PBE predicts that Ag2 Bi1 (space group P6/mmm) (remark: without LO-TO splitting) has a highest zone-center phonon of 120 cm-1.

PBE predicts that cubic ScN (remark: without LO-TO splitting) has a highest zone-center phonon of 282 cm-1. When ScN (Fm-3m) is measured, the highest zone-centre phonon is 340.7 cm⁻¹ (film, spectroscopic ellipsometry).

PBE gives LiNbO3-type MgSiO3 (remark: without LO-TO splitting) a highest zone-center phonon of 809 cm-1. Experiment gives MgSiO3 (R-3) a highest zone-centre phonon of 802 cm⁻¹ (powder, 293 K, Raman spectroscopy).

SevenNet-0 (machine-learned potential) gives Ge2 O6 Ti1 (space group C222) (remark: without LO-TO splitting) a highest zone-center phonon of 974 cm-1.